Computed values

Crystal; Space group; System; Method; Theoretical band gap [eV]; measured
magnesium germanium nitride (MgGeN2); P3m1; -; HSE06+D3(BJ); 1.45; MgGeN2 (Pna21): band gap 4.28 eV (film, optical transmittance)
H2CdO2; P-3m1; -1.6% equibiaxial strain in (0001); HSE06@PBE; 3.30; H2CdO2 (P-3m1): band gap 4.45 eV (nanostructure, 40 nm, optical absorption)
Al2AsBi; R3m; in the unit cell of Al2SbBi; HSEsol; 0.00; -
SrHfP2; R-3m; at 2 GPa; DFT (PBEsol); 0.00; -